Formula	Space group	Method	Result	measured
K3Cl2I	P-3m1	HLE16	mean clamped-ion dielectric constant 2.074; n∞ (orientational average) 1.440; Δn (ne − no) -0.008	-
rhombohedral GaLiO2	R3m	r2SCAN	mean clamped-ion dielectric constant 3.380; n∞ (orientational average) 1.839	GaLiO2 (Pna21): electronic permittivity 3.03 (along a, by spectroscopic ellipsometry), refractive index 1.7768 (single crystal, at 500 nm, middle principal value)
triclinic Br5CdIInRb	P1	PBEsol	mean clamped-ion dielectric constant 3.453; n∞ (orientational average) 1.858	-
CaPtO3	P6322	EV93	mean clamped-ion dielectric constant 4.518; n∞ (orientational average) 2.126	-
rhombohedral Bi6MoO12	R-3	AK13	mean clamped-ion dielectric constant 5.831; n∞ (orientational average) 2.415	-
ZnIn2S4	P-42m	PBEsol	mean clamped-ion dielectric constant 6.425; n∞ (orientational average) 2.535	ZnIn2S4 (R3m): refractive index 2.5 (single crystal, at 480 nm, interference fringes at 10 micrometre wavelength); ZnIn2S4 (phase not stated): electronic permittivity 6 (in the basal plane, 300 K, uniaxial (non-spinel) modification, infrared)
monoclinic Li2S2SiTe2Zn	C2	PBEsol	mean clamped-ion dielectric constant 6.558; n∞ (orientational average) 2.561	-
Ag3ScAl2O6	C2/m	PBEsol+D3(BJ)	mean clamped-ion dielectric constant 6.233; n∞ (orientational average) 2.497	-
orthorhombic ordered Sn0.5Si0.5O2	C2221	PBEsol	mean clamped-ion dielectric constant 2.819; n∞ (orientational average) 1.679	-
monoclinic GaLaSTe	Pm	EV93	mean clamped-ion dielectric constant 12.19; n∞ (orientational average) 3.491	-
MgZn2Se3	I-4m2	LDA	mean clamped-ion dielectric constant 6.558; n∞ (orientational average) 2.561	-
monoclinic BaO6Sr5	C2/m	SG4	mean clamped-ion dielectric constant 3.985; n∞ (orientational average) 1.996	-